{"formula": "TaVC2", "sg": "R-3m", "case": "Zr substituting for Ta, 1 in 7", "xc": "r²SCAN", "energy of substitution [eV]": -0.33}
{"formula": "SrHfSe6", "case": "neutral Se vacancy (13-fold site) in a sheet, 32-atom cell", "xc": "GGA-PBE", "remark": "doubtful", "density of states N(E) averaged over approximately EF ± 0.4 eV [states/eV per atom]": 0.294}
{"formula": "ordered Sn0.5Si0.5O2", "sg": "P2_1, no. 4", "case": "V_O× center (site 2 of 4), 24-site supercell, all Δμ = 0 relative to the elemental phases", "xc": "SevenNet-0 (machine-learned potential)", "E_form [eV]": 3.85}
{"formula": "AlInO3", "sg": "R3c, no. 161", "case": "Zn_In center, 1-in-8 replacement", "xc": "GGA-PBEsol", "length of lattice vector a [angstrom]": 5.121, "c-axis length [angstrom]": 13.32, "average nearest-neighbor distance at the 6-coordinate dopant site [angstrom]": 2.143, "change in cell volume per atom [%]": -0.841}
{"formula": "GaP", "case": "(1 1 0) facet, 5.8 Å thin film", "xc": "GGA-PBEsol", "electron affinity [eV]": 5.09, "measured": "electron affinity = 3.74 eV ((110) face, photoemission ionisation energy less the band gap)"}
{"formula": "ordered InSe0.5S0.5", "sg": "Pmn2_1, no. 31", "xc": "GGA-PBEsol", "computed smallest direct gap [eV]": 1.417}
{"formula": "ordered In0.5Ga0.5Te", "sg": "R-3m, no. 166", "case": "Ga_i× center, 28-site supercell, all Δμ = 0 relative to the elemental phases", "xc": "PET-OMAD-S (machine-learned potential)", "E_form [eV]": 0.95}
{"formula": "Cu7AgCd4", "sg": "Amm2", "xc": "PET-OMat-S (machine-learned potential)", "incompressibility [GPa]": 92}
{"formula": "Mn2NiPtCl8", "case": "sheet", "xc": "GGA-PBEsol", "remark": "not the ground state", "⟨dNN⟩ [angstrom]": 2.350, "geometric thickness (center to center of the outermost atoms) [angstrom]": 3.171, "length of lattice vector a [angstrom]": 6.941, "unit-cell parameter b [angstrom]": 12.99, "average distance from Ni to its 6 nearest neighbors [angstrom]": 2.401, "average distance from Pt to its 6 nearest neighbors [angstrom]": 2.593}
{"formula": "YSc4N5", "sg": "C2/m, no. 12", "case": "(1 0 0) facet, 9.4 Å thin film", "xc": "GGA-PBE", "electron affinity [eV]": 3.11}
{"formula": "GeBi2S2Te2", "case": "Se_S center (6-fold site) in a sheet, 1-in-8 replacement", "xc": "GGA-PBE", "computed electronic gap between occupied and empty levels [eV]": 0.102}
{"formula": "zircon-type YAsO4", "sg": "I4_1/amd, no. 141", "xc": "GGA-PBEsol", "one-third of the trace of the high-frequency dielectric tensor": 3.648, "direction-averaged n(0)": 1.910, "double refraction (ne − no)": 0.137}
{"formula": "rhombohedral Sb", "sg": "R-3m", "case": "(11-20) surface, 6.6 Å film", "xc": "LDA", "E_vac − E_VBM [eV]": 4.77}
{"formula": "Ta2WNb3C3N3", "sg": "P31m", "case": "neutral N interstitial, 36-atom cell", "xc": "r²SCAN", "density of states N(E) averaged over approximately EF ± 0.4 eV [states/eV per atom]": 0.300}
{"formula": "Ti4C3N", "sg": "R-3m, no. 166", "case": "V_N× center, periodic cell with 32 atoms", "xc": "GGA-PBEsol", "density of states N(E) averaged over approximately EF ± 0.4 eV [states/eV per atom]": 0.233}
{"formula": "L10 NiFe", "sg": "P4/mmm", "case": "(110) surface, 5.3 Å film", "xc": "GGA-PBEsol", "magnetic moment [μB per atom]": 1.73}
{"formula": "ZrSnSe4", "sg": "P2/m, no. 10", "case": "two-dimensional crystal, 2-layer", "xc": "LDA", "work function φ [eV]": 6.08}
{"formula": "RuCu2Al6", "sg": "P-3m1, no. 164", "case": "Al_Cu× center, 36-site supercell, all Δμ = 0 relative to the elemental phases", "xc": "GGA-PBEsol", "E_form [eV]": 0.80}
{"formula": "Sn3S2Se4", "sg": "R3, no. 146", "case": "two-dimensional crystal, 2-layer", "xc": "PBE+D3(BJ)", "remark": "doubtful", "electron affinity [eV]": 5.40}
{"formula": "Ga2AlN3", "sg": "P3m1, no. 156", "case": "(11-20) facet, 6.4 Å thin film", "xc": "r²SCAN+rVV10", "remark": "doubtful: it includes the strain energy of another functional's geometry", "surface formation energy [J m-2]": 2.30}
{"formula": "HfO2", "sg": "P4_2/nmc, no. 137", "xc": "rSCAN", "computed VBM–CBM gap [eV]": 5.23, "measured": "HfO2 (phase not stated): band gap = 5.65 eV (indirect)"}
{"formula": "Co2PBr", "sg": "P-6m2, no. 187", "case": "(11-20) facet, 6.4 Å thin film", "xc": "MACE-MPA-0 (machine-learned potential)", "surface formation energy [J m-2]": 0.40}
{"formula": "AuBiAsBr", "sg": "R3m, no. 160", "case": "two-dimensional crystal, thickness 1 layer", "xc": "revPBE+D3(BJ)", "remark": "doubtful", "work function φ [eV]": 5.05}
{"formula": "WSSe", "sg": "R3m, no. 160", "xc": "HSE06@PBE", "computed VBM–CBM gap [eV]": 1.24, "measured": "WSSe (R3m): optical gap = 1.84 eV (film, 1 layer, photoluminescence band centre)"}
{"formula": "Sb2Se3", "sg": "Pnma, no. 62", "case": "two-dimensional crystal, 4-layer", "xc": "PET-OMat-S+D3(BJ) (machine-learned potential)", "cleavage energy [J m-2]": 0.53}
{"formula": "gamma-HMnO2", "sg": "P2_1/c, no. 14", "case": "V_O× center (4-fold site), periodic cell with 32 atoms", "xc": "GGA-PBEsol", "total spin moment ms of the cell [Bohr magnetons]": 0.000, "largest local magnetic moment (spin contribution) [Bohr magnetons]": 3.430}
{"formula": "cubic CaF2", "case": "V_F× center, fluorine-rich, 48 atoms/cell", "xc": "LDA", "remark": "doubtful", "E_form [eV]": 7.27}
{"formula": "2H-WS2", "sg": "P63/mmc", "case": "sheet, 2 layers", "xc": "vdW-DF2", "cleavage energy [J m-2]": 0.33}
{"formula": "Rb3BrI2", "sg": "P4/mmm", "case": "(110) surface, 12.1 Å film", "xc": "GGA-PBEsol", "computed VBM–CBM gap [eV]": 3.35}
{"formula": "TaSiC2", "sg": "P3m1, no. 156", "case": "As_C center (next to 1 Si and 3 Ta), x_As = 6.25%", "xc": "GGA-PBEsol", "length of lattice vector a [angstrom]": 3.226, "c-axis length [angstrom]": 11.18, "average nearest-neighbor distance at the 4-coordinate dopant site [angstrom]": 2.385, "change in cell volume per atom [%]": 3.454}
{"formula": "low cristobalite (SiO2)", "case": "V_Si× center, periodic cell with 24 atoms", "xc": "GGA-PBEsol", "mean outward displacement of first-shell atoms from the defect site [angstrom]": -0.212, "maximum change in position of a host atom [angstrom]": 0.571}
{"formula": "Mg2PCl", "sg": "P3m1, no. 156", "case": "(11-20) facet, 5.9 Å thin film", "xc": "GGA-PBE", "electron affinity [eV]": 3.82}